Calculations on SrVF6 in R-3m with DFT-r2SCAN yield a lowest zone-center optical phonon frequency (negative if imaginary) of -638.5 cm⁻¹. With DFT-r2SCAN, we obtain for BaAgAl6 in P4/mmm a basal-plane resistivity due to electron-phonon scattering at 300 K of 15.91 μΩ cm, a 300 K lattice-scattering resistivity along c of 42.75 μΩ cm, a λep of 0.363 and an electron mean free path λ (300 K) of 11.10 nm. With SevenNet-0+D3(BJ) (machine-learned potential), we obtain for MgZnCd2S2Se2 in Pm a vt (polycrystal) of 1.842 km/s and a Debye temperature (elastic) of 212.7 K. With DFT-PBEsol, we obtain for Sr2TlInBr5Cl in P1 a bulk elastic modulus of 19 GPa. Calculations on BaScF5 in P4/mmm with RPA@r2SCAN yield an E_f of -4.09 eV per atom. With GAM, we obtain for ilmenite-type ZnTiO3 in R-3 a volume per atom of 10.9 Å^3/atom. Calculations on CsKNa2Se2 in P4mm with DFT-r2SCAN yield a volume per atom of 31.6 Å^3/atom. Calculations on BaY in P63/mmc with DFT-PBEsol yield a c-axis resistivity scaling figure of merit (ρ0λ) of 21.90 10⁻¹⁶ Ω m². With DFT (LDA), we obtain for SnHgSe2 in Pmmn (remark: without LO-TO splitting) a highest phonon wavenumber at q = 0 (without LO–TO splitting) of 180 cm⁻¹. Calculations on Hf2Ti2N3 in I4/mmm with DFT-PBEsol yield an elastic stiffness coefficient c33 of 357.8 GPa, an elastic stiffness coefficient c44 of 136.4 GPa, a Poisson's ratio (Hill) of 0.271, a vL (polycrystal) of 6.371 km/s, a vt (polycrystal) of 3.572 km/s and a Debye temperature (elastic) of 518.0 K. Calculations on In2Ga2AsP3 in Pmm2 with DFT-PBEsol yield a calculated min. direct gap of 0.555 eV. With DFT-r2SCAN, we obtain for V2Rh3 in Immm (external pressure of 12 GPa) an average DOS within approximately ±0.2 eV of the Fermi level of 0.929 states/eV per atom. Calculations on MgAuAl in Cmcm with r2SCAN+D3(BJ) (remark: doubtful: it includes the strain energy of another functional's geometry) yield an E_f of -0.45 eV per atom. Calculations on MgGaP in P4/nmm with BEEF-vdW yield a volume per atom of 20.1 Å^3/atom. As measured, SiC (3-layer polytype, F-43m) has a highest zone-centre phonon of 795 cm⁻¹ (Raman). With rev-vdW-DF2, we obtain for SiC in P4_2/mnm (remark: without LO-TO splitting) a highest phonon wavenumber at q = 0 (without LO–TO splitting) of 896 cm⁻¹. Calculations on BaLaAuTe3 in P2_1/m with DFT-PBEsol yield a volume per atom of 34.0 Å^3/atom. Calculations on BiSb3Ge2O10 in P1 with r2SCAN+D3(BJ) yield a relative permittivity εr (electronic contribution, averaged over directions) of 4.512 and a n_avg (long-wavelength limit, mean over directions) of 2.124. Calculations on WCu4 in I4/mmm with DFT-PBEsol yield a lowest zone-center optical phonon frequency (negative if imaginary) of 94.16 cm⁻¹. With PET-OMAD-S (machine-learned potential), we obtain for Ti3Zr in Pmm2 an E_f of 0.05 eV per atom. Calculations on In3GaP4 in Amm2 with DFT-r2SCAN (remark: without LO-TO splitting) yield a highest phonon wavenumber at q = 0 (without LO–TO splitting) of 346 cm⁻¹. Calculations on Cs2ZnSiTe4 in I-42m with mBJ yield a calculated bandgap of 1.94 eV. Calculations on MgSe in P4_2/mnm (+1.6% (100) biaxial strain, out-of-plane dimension fixed) with r2SCAN+D3(BJ) yield a strain energy per atom of 4.520 meV/atom and an avg. in-plane stress (+ = tension) of 1.649 GPa. Calculations on La2Y2Sn2O in I4/mmm with DFT-PBEsol yield an E_f of -1.47 eV per atom. With MACE-MPA-0 (machine-learned potential), we obtain for InGa5NPSb4 in Pmm2 an E_f of -0.13 eV per atom.